## perovskite CrMn$_2$SbO$_6$
DFT-r2SCAN results
remark: not the ground state
calculated largest energy gap near the Fermi level: 1.738 eV
calculated occupied-unoccupied gap: 1.738 eV

## Al1 Ga1 Se3 Te1 Zn1 [P1], antimony substituting for tellurium, site fraction 1/5
DD-r2SCANH results
calculated largest energy gap near the Fermi level: 1.627 eV
calculated occupied-unoccupied gap: 1.627 eV
net spin magnetic moment per cell: 1 Bohr magnetons
largest local magnetic moment (spin contribution): 0.357 Bohr magnetons

## Cd5Zn3S6Te2 [R3m]
PBEsol0 results
calculated largest energy gap near the Fermi level: 0.922 eV
calculated occupied-unoccupied gap: 0.922 eV

## Al8 As1 Sb7 [P3m1], boron substituting for aluminum (site 6 of 8), site fraction 1/32
DFT-HSE06 results
calculated largest energy gap near the Fermi level: 0.780 eV
calculated occupied-unoccupied gap: 0.780 eV

## Cd1 Hg6 S8 Zn1 [P$\bar{4}$2m], neutral sulfur vacancy (next to 3 Hg and 1 Zn), periodic cell with 32 atoms
DFT-PBEsol results
calculated largest energy gap near the Fermi level: 0.698 eV
calculated occupied-unoccupied gap: 0.698 eV

## Ba3 Mo1 O9 Y2 [P$\bar{3}$m1], neutral barium vacancy (site 1 of 2), periodic cell with 30 atoms
TM results
calculated largest energy gap near the Fermi level: 1.495 eV
calculated occupied-unoccupied gap: 0.000 eV

## Li2MnF5 [C2/c]
DFT-HSE06 results
calculated largest energy gap near the Fermi level: 4.233 eV
calculated occupied-unoccupied gap: 4.233 eV
largest local magnetic moment (spin contribution): 3.471 Bohr magnetons

## demicheleite-(Cl) (bismuth sulfochloride), magnesium substituting for bismuth, 25% Mg-doped
evGW@r2SCAN results
calculated largest energy gap near the Fermi level: 1.424 eV
calculated occupied-unoccupied gap: 1.073 eV
lab value: undoped BiSCl (Pnma): band gap 1.89 eV (experimental value quoted from Springer Materials)

## reidite (ZrSiO4) [I41/a], Ga substituting for Si, 1 in 10
DFT-HSE06 results
calculated largest energy gap near the Fermi level: 5.610 eV
calculated occupied-unoccupied gap: 0.090 eV
net spin magnetic moment per cell: 1 Bohr magnetons
largest local magnetic moment (spin contribution): 0.105 Bohr magnetons
lab value: undoped ZrSiO4 (phase not stated): band gap 6.5 eV

## Cu1 F5 Hg1 [P$\bar{1}$], neutral mercury vacancy, periodic cell with 28 atoms
DFT-HSE06 results
calculated largest energy gap near the Fermi level: 0.386 eV
calculated occupied-unoccupied gap: 0.000 eV
net spin magnetic moment per cell: 2 Bohr magnetons
largest local magnetic moment (spin contribution): 1.138 Bohr magnetons

## double perovskite Bi$_2$MnNiO$_6$ [P2$_1$/c], tin substituting for bismuth, site fraction 1/8
PBE0-1/3 results
calculated largest energy gap near the Fermi level: 3.457 eV
calculated occupied-unoccupied gap: 3.457 eV
net spin magnetic moment per cell: 21 Bohr magnetons
largest local magnetic moment (spin contribution): 3.515 Bohr magnetons

## silver aluminum sulfide (AgAlS$_2$) [P3m1], calcium substituting for silver, site fraction 1/9
MS1 results
calculated largest energy gap near the Fermi level: 1.692 eV
calculated occupied-unoccupied gap: 0.000 eV
lab value: undoped AgAlS2 (I-42d): band gap 3.13 eV (single crystal, room-temperature gap)